Computed values

monoclinic In1 Sn4 Sr1 (space group C2/m, #12) / LDA / density of electronic states g(E) within roughly 0.4 eV on either side of the Fermi level 0.419 states/eV per atom
FeNi3 (space group P4/mmm) / PBEsol (remark: not the ground state) / density of electronic states g(E) within roughly 0.4 eV on either side of the Fermi level 1.313 states/eV per atom / spin polarisation near the Fermi level -7.03 % / max. Γ phonon freq. (computed cell) 291.3 1/cm / maximum spin magnetic moment on a single atom 2.889 μ_B [measured: FeNi3 (Pm-3m): ordered moment 2.75 μB (for Fe, neutron diffraction)]
trigonal Mo2 Nb2 Se5 Te3 (space group P3m1, #156) / r²SCAN+rVV10+SOC / density of electronic states g(E) within roughly 0.4 eV on either side of the Fermi level 0.290 states/eV per atom / maximum spin magnetic moment on a single atom 0.529 μ_B / magnitude of the largest atomic orbital magnetic moment 0.013 μ_B
tetragonal Ge2 Nb1 Ti1 Zr2 (space group P-4m2, #115) / vdW-DF2 / density of electronic states g(E) within roughly 0.4 eV on either side of the Fermi level 0.694 states/eV per atom / mixing energy relative to ZrTiGe and ZrNbGe in the P4/nmm structure -11.25 meV/atom
orthorhombic Cr1 Mo1 Ti1 (space group Imma, #74) / PBEsol / density of electronic states g(E) within roughly 0.4 eV on either side of the Fermi level 0.711 states/eV per atom / Hill shear modulus 69.44 GPa / Young's modulus E in the Hill approximation 187.5 GPa / max. Γ phonon freq. (computed cell) 398.2 1/cm / mixing energy relative to TiCr2 and TiMo2 in the Fd-3m structure 26.74 meV/atom / Poisson's ratio (Voigt–Reuss–Hill average) 0.350
orthorhombic C1 Si3 W4 (space group Fmm2, #42) / AM05 / density of electronic states g(E) within roughly 0.4 eV on either side of the Fermi level 0.349 states/eV per atom
tetragonal Ga2 N1 P1 (space group P4/mmm, #123) / r²SCAN / density of electronic states g(E) within roughly 0.4 eV on either side of the Fermi level 0.360 states/eV per atom
trigonal Hf1 Pt3 Se10 Sn1 (space group P3m1, #156), at p = 1.5 GPa / r²SCAN+rVV10 / density of electronic states g(E) within roughly 0.4 eV on either side of the Fermi level 0.158 states/eV per atom